Calculated properties

Compound; Space group; System; Functional; Remark; Result; expt.
B1 ZrN; -; biaxially strained by +3% in the (001) plane; DFT (LDA); -; wavenumber of the lowest-lying optical phonon at the Brillouin zone centre (negative if imaginary) 432.0 cm^-1; -
hexagonal Cu3S2Se; P-6m2; +2.4% uniaxial deformation along [0001]; DFT (PBEsol); -; calculated E_gap 0.0 eV; -
cubic AgHgH3; Pm-3m; at the lattice parameters of NaHgH3; DFT (PBEsol); -; calculated E_gap 0.0 eV; -
monoclinic Hf4S5Se2Te; Cm; -; DFT (PBEsol); -; V/N 24 Å^3/atom; -
Sc2TaNbO8; P2; P2 order with 75% unlike pairs; hybrid DFT (HSE06); -; calculated E_gap 5.3 eV; -
GaIn2BN4; P3m1; -; PBE0@PBE; -; calculated E_gap 2.1 eV; -
monoclinic CoPt3Si4; Pm; -; LAK; -; density of states within about 0.2 eV of the Fermi energy 0.250 states/eV per atom; -
orthorhombic MgZn3Te4; Pmm2; -; DFT (PBE); -; m_e* 0.10 m0; -
AuCu3-type LuGa3; -; -; PET-OMAD-S (machine-learned potential); -; V/N 18 Å^3/atom; volume = 18.11 Å³/atom (diffraction)
InAl3Sb4; Amm2; +1% uniaxial strain along [001]; PET-OMAD-S (machine-learned potential); -; "E_strained − E_unstrained 0.483 meV per atom; stress along the uniaxial loading direction (positive for tension) 0.505 GPa"; -
SnMgGe2N4; Cm; -; MACE-MPA-0+D3(BJ) (machine-learned potential); -; ΔE_f -0.3 eV atom⁻¹; -
rhombohedral Sn2Si5C2Ge5; R3m; -1% uniaxial deformation along [0001]; GFN1-xTB (tight binding); -; calculated E_gap 0.0 eV; -
orthorhombic HfZr3O8; Amm2; (001) biaxial strain, ε_∥ = -3%, ε_⊥ = 0; DFT (PBE); -; "mean NN distance 2.046 Å; shortest Zr nearest-neighbour distance 2.044 Å; first-shell Zr bond distance (max.) 2.051 Å"; -
cubic ScIn3N4; Pm-3m; biaxially strained by -1.5% in the (001) plane; DFT (PBE); -; "E_strained − E_unstrained 5.090 meV per atom; mean in-plane stress (negative in compression) -4.455 GPa"; -
CsGeClI2; P4/mmm; -; PET-MAD-S 1.6 (machine-learned potential); -; "elastic stiffness c44 11.30 GPa; ν_VRH 0.259; longitudinal sound speed in the polycrystalline material 2.943 km s⁻¹; transverse sound velocity v_t of the polycrystalline aggregate 1.679 km s⁻¹; elastic-constant Debye temperature T_D 165.8 K"; -
rhombohedral Au4GaPb; R3; -; WC; -; density of states within about 0.2 eV of the Fermi energy 0.360 states/eV per atom; -
tetragonal Te2MoO9; P4/mmm; -; DFT (PBEsol); -; V/N 14 Å^3/atom; -
NaAgO; I4/mmm; -; DFT (r2SCAN); -; ΔE_f -0.9 eV atom⁻¹; -
orthorhombic FeB; Pnma; FM spin arrangement; DFT (r2SCAN); -; net spin moment 0.9 μB per atom; FeB (Pnma): saturation moment per atom = 0.549 μB (powder, magnetometry)
monoclinic SnMgSiGeN4; Cm; biaxially strained by -1% in the (001) plane; PET-OMAD-S (machine-learned potential); -; V/N 12 Å^3/atom; -
cubic AlCu; Pm-3m; -; r2SCAN+SOC; -; "density of states within about 0.2 eV of the Fermi energy 0.288 states/eV per atom; mean magnitude of the group velocity on the Fermi surface 9.118 10⁵ m/s"; -
monoclinic Pt2Pd2GeSi3; Pm; applied [100]–[010] shear of +1.5%; DFT (r2SCAN); -; "density of states within about 0.2 eV of the Fermi energy 0.240 states/eV per atom; E_strained − E_unstrained 0.763 meV per atom; shear stress component 1.071 GPa"; -
rhombohedral Ni3Cu3Sn2; R-3m; -; DFT (PBE); -; ΔE_f -0.1 eV atom⁻¹; -
VNi3Si4; Pm; -; DFT (PBE); doubtful: it includes the strain energy of another functional's geometry; ΔE_f -0.4 eV atom⁻¹; -